{"formula": "Hf2S2SeTe", "sg": "Pm", "case": "sheet, 1 layer", "xc": "LDA", "remark": "doubtful: it includes the strain energy of another functional's geometry", "formation enthalpy [eV/atom]": -1.31}
{"formula": "Hf5Zr3N8", "sg": "P2/m", "xc": "PBEsol", "formation enthalpy [eV/atom]": -1.99}
{"formula": "PrTeCl", "sg": "P4/nmm", "xc": "mBEEF", "formation enthalpy [eV/atom]": -2.14}
{"formula": "LaY2Ni4Zn2", "sg": "C2/m", "xc": "r²SCAN", "formation enthalpy [eV/atom]": -0.41}
{"formula": "Cu2Cd3HgGa2Se8", "sg": "C2", "xc": "PBEsol", "formation enthalpy [eV/atom]": -0.45}
{"formula": "Mg2ScCd", "sg": "I4/mmm", "xc": "r²SCAN", "formation enthalpy [eV/atom]": -0.16}
{"formula": "Pd8AgZn2", "sg": "Immm", "xc": "r²SCAN+SOC", "formation enthalpy [eV/atom]": -0.20}
{"formula": "Y4Sb3Bi", "sg": "Pm-3m", "xc": "LAK", "remark": "doubtful: it includes the strain energy of another functional's geometry", "formation enthalpy [eV/atom]": -1.12}
{"formula": "Ti6CuGa2", "sg": "P-62m", "xc": "r²SCAN+SOC", "formation enthalpy [eV/atom]": -0.30}
{"formula": "LaSnO2Br", "sg": "Fmm2", "xc": "PBEsol", "formation enthalpy [eV/atom]": -2.40}
{"formula": "Ru2GeSn", "sg": "P4/mmm", "xc": "HSE06", "remark": "doubtful: it includes the strain energy of another functional's geometry", "formation enthalpy [eV/atom]": -0.28}
{"formula": "Co3Ni", "sg": "Pmmn", "xc": "PBEsol", "formation enthalpy [eV/atom]": -0.02}
{"formula": "Cd3Zn2Se2Te3", "sg": "Imm2", "xc": "PBEsol+D3(BJ)", "remark": "doubtful: it includes the strain energy of another functional's geometry", "formation enthalpy [eV/atom]": -0.34}
{"formula": "Nb3Ge", "sg": "Cmcm", "xc": "BEEF-vdW", "remark": "doubtful: it includes the strain energy of another functional's geometry", "formation enthalpy [eV/atom]": -0.24}
{"formula": "Hf2TiN2", "sg": "C2/m", "xc": "HSE06", "remark": "doubtful: it includes the strain energy of another functional's geometry", "formation enthalpy [eV/atom]": -1.54}
{"formula": "Sc2TiRh3", "sg": "P4/mmm", "xc": "r²SCAN-L", "remark": "doubtful: it includes the strain energy of another functional's geometry", "formation enthalpy [eV/atom]": -0.91}
{"formula": "Y4InSe3", "sg": "I4/mmm", "xc": "PBEsol", "formation enthalpy [eV/atom]": -1.52}
{"formula": "Zr2Ti3Si4", "sg": "P2_1/c", "xc": "LDA", "remark": "doubtful: it includes the strain energy of another functional's geometry", "formation enthalpy [eV/atom]": -1.01}
{"formula": "AlGaS3", "sg": "Cc", "xc": "SevenNet-0 (machine-learned potential)", "formation enthalpy [eV/atom]": -0.85}
{"formula": "MgPd3Au3", "sg": "P63/m", "xc": "r²SCAN", "formation enthalpy [eV/atom]": -0.33}
{"formula": "In2AlGaNAs3", "sg": "Aem2", "xc": "PBEsol", "formation enthalpy [eV/atom]": -0.22}
{"formula": "orthorhombic SrSnO3", "sg": "Pnma", "xc": "MACE-MPA-0 (machine-learned potential)", "formation enthalpy [eV/atom]": -2.38}
{"formula": "PoSe3", "sg": "Im-3m", "xc": "r²SCAN+SOC", "remark": "doubtful: it includes the strain energy of another functional's geometry", "formation enthalpy [eV/atom]": 0.17}
{"formula": "CaNb2O6", "sg": "C2/m", "xc": "HSE06", "formation enthalpy [eV/atom]": -2.97, "measured": "CaNb2O6 (Pbcn): formation enthalpy -2664 kJ/mol (powder, 298.15 K)"}
{"formula": "Ta2Nb2CN3", "sg": "P-3m1", "xc": "r²SCAN+SOC", "formation enthalpy [eV/atom]": -0.97}
{"formula": "Nb2RhCo2", "sg": "P4/mbm", "xc": "SevenNet-0 (machine-learned potential)", "formation enthalpy [eV/atom]": -0.21}
{"formula": "WMoSSe3", "sg": "P2/m", "case": "freestanding sheet, 1 monolayer", "xc": "optB88-vdW", "remark": "doubtful: it includes the strain energy of another functional's geometry", "formation enthalpy [eV/atom]": -0.61}
{"formula": "CrIr2Rh", "sg": "I-4m2", "xc": "r²SCAN", "formation enthalpy [eV/atom]": -0.14}
{"formula": "Hf2Ni2Zn3", "sg": "C2/m", "xc": "vdW-DF-C09", "remark": "doubtful: it includes the strain energy of another functional's geometry", "formation enthalpy [eV/atom]": -0.42}
{"formula": "Ti5WZn2", "sg": "I4/mmm", "xc": "PET-MAD-S 1.6 (machine-learned potential)", "formation enthalpy [eV/atom]": -0.12}
{"formula": "In2Ga2S3Se", "sg": "Cm", "case": "freestanding sheet, 1 monolayer", "xc": "r²SCAN+D3(BJ)", "formation enthalpy [eV/atom]": -0.69}
{"formula": "YMn2Si", "sg": "R3m", "xc": "MACE-MPA-0 (machine-learned potential)", "formation enthalpy [eV/atom]": -0.44}